Computed values

Q: What does DFT-LDA give for PdAuAgIn in F4̄3m?
A: The average volume per atom is 16.5 Å3/atom.

Task: estimate the DFT-LDA result for TiCo in P6̄m2.
Answer: average volume per atom 12.6 Å3/atom

Q: What does r2SCAN+rVV10 give for L12 NbRu₃?
A: The average volume per atom is 14.4 Å3/atom.

Q: What does GGA-PBE give for SmCo₄C in P6/mmm?
A: The average volume per atom is 12.3 Å3/atom.

Q: What does MACE-MPA-0 (machine-learned potential) give for CrB-type yttrium monosilicide (+2.4% biaxial strain in the (100) plane)?
A: The average volume per atom is 22.5 Å3/atom.

Task: estimate the rigid-ion Morse (force field) result for BaCaTi₂O₆ in P4mm (-3% biaxial strain in the (001) plane) (remark: doubtful: it relaxed to a cell whose proportions differ from the given one's by over 8%).
Answer: average volume per atom 11.8 Å3/atom

Q: What does MACE-MPA-0 (machine-learned potential) give for SnSi₇ in P3m1?
A: The average volume per atom is 22.2 Å3/atom.

Task: estimate the PET-OMat-S (machine-learned potential) result for MnNi3 in P4/mmm (+1.6% uniaxial strain along [001]).
Answer: average volume per atom 10.8 Å3/atom
Measurements on unstrained MnNi3 (Pm-3m) find a volume of 11.60 Å³/atom (diffraction).

Q: What does GGA-PBEsol give for InGaO₃ in Cm (-1.6% biaxial strain in the (010) plane)?
A: The average volume per atom is 11.8 Å3/atom.
When unstrained InGaO3 (P63/mmc) is measured, the volume is 11.42 Å³/atom (diffraction).

Task: estimate the GGA-PBEsol result for BaMgSe₂ in R3̄m.
Answer: average volume per atom 27.2 Å3/atom

Task: estimate the GGA-PBEsol result for Ag₆ScAl₅O₁₂ in P3̄1m.
Answer: average volume per atom 11.4 Å3/atom

Task: estimate the r²SCAN result for Ni₃Ag₃Sn₂ in Pm (+3.6% biaxial strain in the (001) plane).
Answer: average volume per atom 16.4 Å3/atom

Q: What does r²SCAN give for Li2SnF6 in P-31m (-0.5% uniaxial strain along [11-20])?
A: The average volume per atom is 10.6 Å3/atom.

Q: What does DFT-LDA give for Y₃GaN₄ in P3m1 (remark: doubtful: it relaxed to a cell whose proportions differ from the given one's by over 8%)?
A: The average volume per atom is 15.3 Å3/atom.

Task: estimate the rigid-ion Morse (force field) result for CaSc₂Si₂O₈ in P3̄c1 (-0.8% biaxial strain in the (0001) plane).
Answer: average volume per atom 14.6 Å3/atom

Task: estimate the DFT-LDA result for Ba2BiTaO6 in P4/mmm.
Answer: average volume per atom 15.3 Å3/atom

Q: What does rev-vdW-DF2 give for Cr2PCl in P4mm?
A: The average volume per atom is 16.8 Å3/atom.

Q: What does MACE-MPA-0 (machine-learned potential) give for LaLuTaNbO8 in P2 (+2% biaxial strain in the (010) plane)?
A: The average volume per atom is 13.4 Å3/atom.

Task: estimate the GGA-PBEsol result for Li2HgPb in P63/mmc.
Answer: average volume per atom 22.9 Å3/atom

Q: What does r²SCAN give for PbZn₂PSb in P4mm (at 3 GPa)?
A: The average volume per atom is 24.0 Å3/atom.

Task: estimate the GGA-PBEsol result for GeSb2Se2Te2 in I-4m2.
Answer: average volume per atom 27.6 Å3/atom

Task: estimate the GGA-PBE result for RuPdNi₂Ge₄ in Pm.
Answer: average volume per atom 15.0 Å3/atom

Task: estimate the GFN1-xTB (tight binding) result for Al₂PAs in Pm (+0.8% uniaxial strain along [010]).
Answer: average volume per atom 21.5 Å3/atom

Task: estimate the GGA-PBEsol result for HfNbC2 in P4/mmm.
Answer: average volume per atom 11.6 Å3/atom